At the r2SCAN level, LaMn2SiN in Cmcm (-1.5% uniaxial strain along [100]) shows a cell parameter a of 3.815 angstrom, a unit-cell edge length b of 11.43 angstrom, a unit-cell edge length c of 7.311 angstrom, a crystallographic density D_x of 6.061 g/cm³, a mean nearest-neighbour (NN) spacing of 2.194 angstrom and a minimum distance from N to its nearest neighbors of 1.929 angstrom.

Measurements on unstrained Se (gray (hexagonal), P3121) find a = 4.36, c = 4.95 Å. At the r²SCAN+D3(BJ) level, trigonal selenium in P3121 (+4.5% uniaxial strain along [11-20]) (remark: doubtful) shows a cell parameter a of 4.300 angstrom.

According to PBEsol, CoNiZnO4 (cobalt nickel zinc oxide) in Imma (at 2.5 GPa) has a cell parameter a of 5.641 angstrom, a unit-cell edge length b of 5.670 angstrom, a unit-cell edge length c of 8.227 angstrom, a crystallographic density D_x of 6.234 g/cm³, a mean nearest-neighbour (NN) spacing of 1.893 angstrom and a minimum distance from Ni to its nearest neighbors of 1.908 angstrom.

At the r2SCAN level, Hf4AuZnC2 (hafnium gold zinc carbide) in P-6m2 shows a cell parameter a of 3.267 angstrom, a unit-cell edge length c of 14.07 angstrom, a crystallographic density D_x of 12.78 g/cm³ and a mean nearest-neighbour (NN) spacing of 2.436 angstrom.

Experimentally, C6H8N8O8 (C2/m) has a = 12.194, b = 9.883, c = 5.213 Å (294 K, X-ray diffraction, on the paper's own axes). According to HSE06+D3, C6H8N8O8 in C2/m (at 1.5 GPa) has a cell parameter a of 12.16 angstrom, a unit-cell edge length b of 9.669 angstrom, a unit-cell edge length c of 5.050 angstrom, a crystallographic density D_x of 1.968 g/cm³, a mean nearest-neighbour (NN) spacing of 1.195 angstrom and a minimum distance from N to its nearest neighbors of 1.015 angstrom.

At the PBEsol level, the Ni-Au-Zn compound Ni2AuZn in P4/mmm shows a cell parameter a of 3.759 angstrom, a unit-cell edge length c of 3.582 angstrom, a crystallographic density D_x of 12.46 g/cm³, a mean nearest-neighbour (NN) spacing of 2.596 angstrom, a minimum distance from Ni to its nearest neighbors of 2.596 angstrom and a d_max from Ni to its first coordination shell of 2.658 angstrom.

At the HSE06 level, Ca2TiO4 (calcium titanium oxide) in P4122 (+1% uniaxial strain along [001]) shows a cell parameter a of 6.542 angstrom, a unit-cell edge length c of 8.890 angstrom, a crystallographic density D_x of 3.352 g/cm³, a mean nearest-neighbour (NN) spacing of 2.036 angstrom, a minimum distance from Ca to its nearest neighbors of 2.228 angstrom and a d_max from Ca to its first coordination shell of 2.370 angstrom.

At the PBEsol level, Sb4As2SeS2 in P-1 (C2/m order) shows a cell parameter a of 3.930 angstrom, a unit-cell edge length b of 6.937 angstrom, a unit-cell edge length c of 9.202 angstrom, a crystallographic density D_x of 5.618 g/cm³ and a mean nearest-neighbour (NN) spacing of 2.706 angstrom.

In the lab, CaAuIn (Pnma) shows a = 7.382, b = 4.594, c = 8.394 Å (diffraction, on the paper's own axes). At the r2SCAN level, CaAuIn in Pnma shows a cell parameter a of 7.395 angstrom, a unit-cell edge length b of 4.624 angstrom, a unit-cell edge length c of 8.410 angstrom, a crystallographic density D_x of 8.127 g/cm³, a mean nearest-neighbour (NN) spacing of 2.910 angstrom and a minimum distance from In to its nearest neighbors of 2.795 angstrom.

According to PBEsol, MgWSe4 (magnesium tungsten selenide) in P2/c has a cell parameter a of 5.827 angstrom, a unit-cell edge length b of 7.592 angstrom, a unit-cell edge length c of 6.264 angstrom, a crystallographic density D_x of 6.280 g/cm³, a mean nearest-neighbour (NN) spacing of 2.456 angstrom and a β (conventional cell) of 90.30 °.

According to PBEsol, MgVN2 (magnesium vanadium nitride) in R-3m (no spin) has a cell parameter a of 2.887 angstrom, a unit-cell edge length c of 14.97 angstrom, a crystallographic density D_x of 4.760 g/cm³ and a mean nearest-neighbour (NN) spacing of 2.054 angstrom.

At the PBEsol level, the Fe-Co-Pd compound Fe2CoPd in Cmmm (+1.5% biaxial strain in the (001) plane) shows a cell parameter a of 5.660 angstrom, a unit-cell edge length b of 12.99 angstrom, a unit-cell edge length c of 2.680 angstrom, a crystallographic density D_x of 9.344 g/cm³, a mean nearest-neighbour (NN) spacing of 2.445 angstrom and a minimum distance from Pd to its nearest neighbors of 2.617 angstrom.

According to r2SCAN, the Ti-Ir-Rh compound Ti2IrRh5 in I4/mmm has a cell parameter a of 5.411 angstrom, a unit-cell edge length c of 7.679 angstrom, a crystallographic density D_x of 11.85 g/cm³ and a mean nearest-neighbour (NN) spacing of 2.706 angstrom.

According to r2SCAN, GaAl3B2N6 in P3m1 has a cell parameter a of 2.958 angstrom, a unit-cell edge length c of 14.44 angstrom, a crystallographic density D_x of 3.890 g/cm³, a mean nearest-neighbour (NN) spacing of 1.725 angstrom, a minimum distance from N to its nearest neighbors of 1.513 angstrom and a d_max from N to its first coordination shell of 1.945 angstrom.

At the r2SCAN level, Au3Cu in Pmmn (+1.6% biaxial strain in the (001) plane) shows a cell parameter a of 4.767 angstrom, a unit-cell edge length b of 5.682 angstrom, a unit-cell edge length c of 4.831 angstrom, a crystallographic density D_x of 16.61 g/cm³, a mean nearest-neighbour (NN) spacing of 2.777 angstrom and a minimum distance from Cu to its nearest neighbors of 2.786 angstrom.

At the r2SCAN level, SnGe3O8 in C2/m (-2% uniaxial strain along [100]) shows a cell parameter a of 8.777 angstrom, a unit-cell edge length b of 5.956 angstrom, a unit-cell edge length c of 4.561 angstrom, a crystallographic density D_x of 6.473 g/cm³, a mean nearest-neighbour (NN) spacing of 1.902 angstrom and a minimum distance from Ge to its nearest neighbors of 1.876 angstrom.